formula; space group; case; experimental value; method; remark; result
O vacancy that has trapped two H in amorphous In–Ga–Zn oxide of composition In:Ga:Zn = 10:1:1; -; averaged over sites; -; HSE06; "a learned potential made the glass; not checked against measurements; the RPA puts such levels lower in energy"; "transition level below conduction band (+2/0) -1.04 eV; transition level below conduction band (+2/0, after any downhill hop at each charge) -0.92 eV"
(In, P) co-doped TiO2 in the α-PbO2 structure (1 In and 1 P on Ti sites per 8 f.u.); -; most stable arrangement identified, cell fully relaxed at 0 GPa; -; PBEsol; "the same calculation in r2SCAN+rVV10 missed its lab check; these methods wrongly put other TiO2 phases below rutile; the α-PbO2-type cell's phonons weren't tested"; energy relative to the rutile phase -48.1 meV per formula unit
slab of Si(110) whose top-layer atoms are each capped with one H; -; etch step (*Si)(*SiH)2SiBr + HF(g) → (*Si)(*SiH)SiBrF + *SiH2 (HF breaking the Si-Si chain bond), 1.25 nm² surface cell; -; transition-state theory on HSE06-D3(BJ)//r2SCAN+rVV10; r2SCAN+rVV10 missed its lab check on barriers; "log10 of the rate of crossing the barrier in s⁻¹ (from the gas at 1 Torr, per free site, 25 °C) -33.1; log10 of the rate of crossing the barrier in s⁻¹ (from the gas at 1 Torr, per free site, 250 °C) -17.6; log10 of the rate of crossing the barrier in s⁻¹ (from the gas at 1 Torr, per free site, 600 °C) -9.3; log10 of the rate constant of crossing the barrier in s⁻¹ (from the adsorbed state, 25 °C) -27.3; log10 of the rate constant of crossing the barrier in s⁻¹ (from the adsorbed state, 250 °C) -10.6"
gaseous OsS; -; name: osmium monosulfide; -; CCSD(T)//ωB97X-D3(BJ); not checked against measurements; vertical ionization energy 8.32 eV
cristobalite-like germanium(IV) selenide; I-42d, tetragonal; substitutional As impurity at the Ge site (As(Ge)); -; DD-RSH-CAM; "a charge may not be stable; this method missed its lab check"; "transition level above valence band (+1/0) 1.45 eV; transition level below conduction band (+1/0) 1.43 eV; transition level above valence band (0/-1) 1.48 eV; transition level below conduction band (0/-1) 1.39 eV"
B2 rhodium aluminide; Pm-3m, cubic; -; formation enthalpy = -1.102 eV/atom (powder, direct synthesis calorimetry); optB88-vdW//rev-vdW-DF2 in VASP; -; formation energy -1.08 eV per atom
substitutional H at the Sc site 2.6 Å below the Al/Sc-terminated Al3Sc(111) surface; -; H sits at the side of the vacancy, whose formation is included; -; rev-vdW-DF2; "this method missed its lab check on pure metals; metastable, as the impurity lies lower away from the site"; "substitution energy (H taken from gaseous ½ H2, Sc returned to solid Sc) 2.43 eV; segregation energy (from the like site 4.9 Å deep, negative if this site is favored) -0.42 eV"
antipolar o-ZrO2 (001) film (Pbca, freestanding, 8 cation layers thick); -; indices defined for lattice constants 10.1, 5.3, 5.1 Å, nothing adsorbed; -; r2SCAN+rVV10; not checked against measurements; "mean cation Bader charge in cation layer 1 (counted from the surface, mean of both faces) 2.59 e; mean cation Bader charge in cation layer 2 (counted from the surface, mean of both faces) 2.67 e; mean cation Bader charge in cation layer 3 (counted from the surface, mean of both faces) 2.68 e; mean cation Bader charge in cation layer 4 (counted from the surface, mean of both faces) 2.68 e"
antipolar Pbca phase of HfO2 with Al and Nb substituted on 12.5% and 12.5% of the cation sites, respectively; -; zero stress, one Hf24Al4Nb4O64 special quasirandom structure (SQS); -; PBEsol; not checked against measurements; energy relative to the polar Pca21 phase 17.4 meV per formula unit
substitutional Ti at the Ni site 0.2 Å below the Al/Ni-terminated NiAl(110) surface; -; -; -; BEEF-vdW on rescaled rev-vdW-DF2 geometries; the same calculation in rev-vdW-DF2 missed its lab check on pure metals; "substitution energy (Ti taken from solid Ti, Ni returned to ferromagnetic solid Ni) 1.08 eV; segregation energy (from the like site 4.2 Å deep, negative if this site is favored) -0.50 eV"
fragmentation of gaseous Al(CF3)Cl into AlCl and CF3⁻ upon electron capture; -; -; -; r2SCAN-D4//ωB97X-D3(BJ); not checked against measurements; thermochemical threshold energy at 0 K -0.10 eV
gas-phase reaction IrF4 → IrF3 + F; -; -; -; PBE0-D3(BJ); -; "Ir-F distance to the leaving ligand in the reactant 1.830 Å; total Wiberg-Mayer bond order to the leaving ligand 0.74; relaxed force constant of the bond that breaks 524 N/m; Bader charge on the leaving ligand in the reactant -0.53 e; electronic dissociation energy to unrelaxed fragments 409 kJ/mol"
amorphous Si3N4 surface with 4.3 NH2 nm⁻² and 4.3 NH nm⁻²; -; reaction N-H* + Si2H6 → N-SiH3* + SiH4, 1.16 nm² supercell; -; rev-vdW-DF2//r2SCAN+rVV10; "r2SCAN+rVV10 missed its lab check on barriers; a lower path may exist; its edge-sharing tetrahedra may be unusually reactive; one patch of a glass that a learned potential made; the slab has a lower form"; "activation barrier (from the adsorbed state) 1.33 eV; transition-state energy (relative to the separated reactants) 0.87 eV"
5-layer stack of H-MoTe2 in AbA BcB CaC AbA BcB stacking; -; site letters run upward through the stack, cations lowercase and anions uppercase; -; r2SCAN+rVV10; -; lattice constant (fixed at the lone layer's) 3.536 Å
substitutional defect N_Se in an unsupported 1T-SnSe2 sheet one monolayer thick; -; -; -; rev-vdW-DF2; -; most stable charge with Fermi level in mid gap 1 e
amorphous HfO2 on amorphous InGaZnO4; -; "O atom (bonded to 1 In at 2.10 Å and 2 Hf at 2.14 to 2.25 Å; 0.4 Å into the amorphous InGaZnO4 from the interface) in a stack"; -; PBEsol ΔSCF on HSE06 geometries; "atoms' shifts narrowly missed their lab check; one small model of the interface"; "core-level O 1s binding-energy shift (relative to the mean line inside the amorphous InGaZnO4) -1.36 eV; initial-state part of the O 1s shift (relative to the mean line inside the amorphous InGaZnO4) -1.25 eV; final-state (screening) part of the O 1s shift (relative to the mean line inside the amorphous InGaZnO4) -0.11 eV"